monoclinic MnS4Sn in P2/m
functional: r2SCAN+rVV10
density of states N(E) averaged over approximately EF ± 0.2 eV: 0.045 states/eV per atom
near-EF spin polarization: 34.35 %
largest single-site spin moment (m_max): 3.205 Bohr magnetons

monoclinic Bi2Ga3InP2 in Pm
functional: LAK
density of states N(E) averaged over approximately EF ± 0.2 eV: 0.093 states/eV per atom

Sb3GaAlN5 in R3m
functional: r2SCAN meta-GGA
density of states N(E) averaged over approximately EF ± 0.2 eV: 0.264 states/eV per atom

orthorhombic MoC (molybdenum monocarbide) in Cmcm
functional: LDA (VWN)
density of states N(E) averaged over approximately EF ± 0.2 eV: 0.508 states/eV per atom
mean Fermi speed: 5.783 10⁵ m/s

ScAg2Ga2 in I4/mmm
functional: DFT (PBEsol)
density of states N(E) averaged over approximately EF ± 0.2 eV: 0.659 states/eV per atom

tetragonal GeHfTi in I4/mmm
functional: vdW-DF2
density of states N(E) averaged over approximately EF ± 0.2 eV: 0.936 states/eV per atom

rhombohedral NiPt in R-3m, at the lattice parameters of CuNi
functional: r2SCAN+rVV10
density of states N(E) averaged over approximately EF ± 0.2 eV: 0.677 states/eV per atom
mean Fermi speed: 5.757 10⁵ m/s
near-EF spin polarization: -56.32 %
largest single-site spin moment (m_max): 0.783 Bohr magnetons
expt.: unstrained Ni0.5Pt0.5 (alloy, Fm-3m): ordered moment = 0.28 μB (for Ni, magnetic diffuse neutron scattering)

tetragonal AlZr in P4/nmm, at the lattice parameters of MgZr
functional: vdW-DF-cx
density of states N(E) averaged over approximately EF ± 0.2 eV: 0.889 states/eV per atom
mean Fermi speed: 2.905 10⁵ m/s

tetragonal CuNi2Y3 in P4/mmm
functional: r2SCAN meta-GGA
density of states N(E) averaged over approximately EF ± 0.2 eV: 0.664 states/eV per atom

BaAg2Ga in R-3m
functional: AM05
density of states N(E) averaged over approximately EF ± 0.2 eV: 0.566 states/eV per atom
mean Fermi speed: 5.536 10⁵ m/s

orthorhombic C2VW in Pmm2
functional: HISS
density of states N(E) averaged over approximately EF ± 0.2 eV: 0.487 states/eV per atom
mean Fermi speed: 3.644 10⁵ m/s
VRH shear modulus G: 223.0 GPa
E_VRH: 558.6 GPa
Voigt-Reuss-Hill Poisson ratio ν_VRH: 0.253
isotropic aggregate VP: 7.742 km/s

cubic CuRhScZr in F-43m, P = 12 GPa
functional: TM
density of states N(E) averaged over approximately EF ± 0.2 eV: 0.705 states/eV per atom
mean Fermi speed: 4.119 10⁵ m/s

tetragonal CuHfSc4 in P4/mmm, at the lattice parameters of Sc4HfAg
functional: WC
density of states N(E) averaged over approximately EF ± 0.2 eV: 1.306 states/eV per atom

cubic AgGaY2 in Fm-3m
functional: DFT (PBEsol)
density of states N(E) averaged over approximately EF ± 0.2 eV: 0.838 states/eV per atom
mean Fermi speed: 2.416 10⁵ m/s
VRH shear modulus G: 33.35 GPa
E_VRH: 87.05 GPa
single-crystal elastic constant C11: 106.2 GPa
single-crystal elastic constant C12: 58.53 GPa

Hf4RhIn in P4/mmm
functional: DFT (PBEsol)
density of states N(E) averaged over approximately EF ± 0.2 eV: 0.691 states/eV per atom

cubic CoCrFePb in F-43m
functional: HSE06 hybrid DFT
density of states N(E) averaged over approximately EF ± 0.2 eV: 1.159 states/eV per atom
near-EF spin polarization: -72.27 %
largest single-site spin moment (m_max): 4.040 Bohr magnetons

trigonal NbReS3Se in P3m1
functional: rVV10
density of states N(E) averaged over approximately EF ± 0.2 eV: 0.748 states/eV per atom
near-EF spin polarization: 10.86 %
VRH shear modulus G: 22.20 GPa
E_VRH: 58.16 GPa
single-crystal elastic constant C11: 120.0 GPa
single-crystal elastic constant C12: 65.69 GPa

hexagonal GeSe2 (germanium diselenide) in P63mc, under biaxial strain of -4.5% in the (0001) plane, other dimensions fixed
functional: r2SCAN meta-GGA
density of states N(E) averaged over approximately EF ± 0.2 eV: 0.209 states/eV per atom

Zr2S3Te in P3m1, on the lattice of Pt2S3Te
functional: AM05+SOC
density of states N(E) averaged over approximately EF ± 0.2 eV: 0.261 states/eV per atom

rhombohedral Al5As2N3 in R3m
functional: r2SCAN meta-GGA
remark: doubtful: this method may have relaxed the cell to another structure than the given one
density of states N(E) averaged over approximately EF ± 0.2 eV: 0.147 states/eV per atom

tetragonal GaIn2Zr in I4/mmm, P = 1 GPa
functional: DFT-LDA
density of states N(E) averaged over approximately EF ± 0.2 eV: 0.289 states/eV per atom
mean Fermi speed: 7.396 10⁵ m/s

monoclinic NSn2Zn in C2/m
functional: DFT (PBEsol)
density of states N(E) averaged over approximately EF ± 0.2 eV: 0.313 states/eV per atom
mean Fermi speed: 9.056 10⁵ m/s

orthorhombic Au3In in Pmm2, at the lattice parameters of Au3Ag
functional: r2SCAN+rVV10+SOC
density of states N(E) averaged over approximately EF ± 0.2 eV: 0.304 states/eV per atom
mean Fermi speed: 9.878 10⁵ m/s

orthorhombic BGa3NSb3 in Amm2, at the lattice parameters of Ga3BNAs3
functional: DFT-LDA
density of states N(E) averaged over approximately EF ± 0.2 eV: 0.150 states/eV per atom